First-principles data

r2SCAN predicts that Ni3GeSi2 (Pm) ([001] axis strained uniaxially by +1%) has a computed band gap of 0.00 eV.
PBEsol gives Sc4InN5 (R-3m) (-1.5% biaxial strain in the (0001) plane) a computed band gap of 0.26 eV.
HSEsol predicts that PbSiP2 (P3m1) (+1.6% biaxial strain in (0001), no Poisson relaxation) has a computed band gap of 0.85 eV.
PBEsol predicts that Al2B2N3P (Amm2) (fixed Ga2B2N3P cell) has a computed band gap of 0.00 eV.
rVV10 gives WSeTe (Cm) (+1.6% biaxial strain in (001), no Poisson relaxation) a computed band gap of 0.71 eV.
GW (G0W0@PBE) gives LiBaF3 (Pm-3m) (applied [110]–[001] shear of +1.5%) a computed band gap of 9.84 eV. In the lab, unstrained LiBaF3 (Pm-3m) shows a band gap of 9.8 eV.
r2SCAN predicts that In2SiGeO7 (Cm) has a computed band gap of 3.15 eV.
PBEsol predicts that an atomically thin sheet of ScSbSe2Te has a computed band gap of 0.59 eV.
HSE06@PBE predicts that SnMgO2 (P4mm) (at 4 GPa) has a computed band gap of 1.61 eV.
PBEsol predicts that zinc-blende BeSe (+2% [110] uniaxial strain, lateral dimensions fixed) has a computed band gap of 2.39 eV. In experiments on unstrained BeSe (F-43m), the band gap is 4.0 eV.
PBE gives In2BAlAs4 (P3m1) a computed band gap of 0.00 eV.
HSE06@PBE gives hexagonal BN (+3% biaxial strain parallel to (0001)) a computed band gap of 4.56 eV. In experiments on unstrained BN (hexagonal, P63/mmc), the band gap is 5.9 eV.
r2SCAN+D3(BJ) predicts that AlBN2 (P-6m2) (at 1 GPa) has a computed band gap of 2.81 eV.
HSE06@PBE gives GaAl2BN4 (P3m1) (at 3 GPa) a computed band gap of 4.96 eV.
GW (G0W0@PBE) gives InBr (Cmcm) (-1% uniaxial strain along [100]) a computed band gap of 1.93 eV. Experimentally, InBr (Cmcm) has a band gap of 2.13 eV (an indirect exciton gap, at 2 K, by wavelength-modulated absorption, on a single crystal).
HSE06@PBE predicts that ordered Ga0.5Al0.5N (Cm) has a computed band gap of 4.27 eV.
PBE0 gives GaAlO3 (R-3) a computed band gap of 6.52 eV. As measured, GaAlO3 (alloy, R-3c) has a band gap of 6.45 eV (film, XPS energy-loss onset).
PBE predicts that ordered Ge0.8Si0.2 (Imma) has a computed band gap of 0.18 eV. When Ge0.8Si0.2 (alloy, Fd-3m) is measured, the band gap is 0.86 eV (single crystal).
r2SCAN gives Nb4AlC3 (P63/mmc) (-2.25% biaxial strain in the (11-20) plane, other dimensions held) a computed band gap of 0.00 eV. In experiments on unstrained Nb4AlC3 (Ti4AlN3 type, P63/mmc), the band gap is 0 eV (metallic, no gap).
WC gives Pb3Zr2TiO9 (Pm) a computed band gap of 2.30 eV.
GFN1-xTB (tight binding) gives Nb2Mo2S5Se3 (P3m1) (+0.8% biaxial strain parallel to (0001)) a computed band gap of 0.00 eV.
RPBE predicts that In2Ga3ScN6 (P3m1) (fixed In2Ga3AlN6 cell) has a computed band gap of 1.00 eV.
r2SCAN+rVV10 predicts that WMoS4 (P-3m1) has a computed band gap of 0.86 eV. In the lab, WMoS4 (alloy, P63/mmc) shows a band gap of 1.4 eV (photoluminescence at ambient conditions).
LDA gives TeMoO6 (P4/mbm) a computed band gap of 0.23 eV.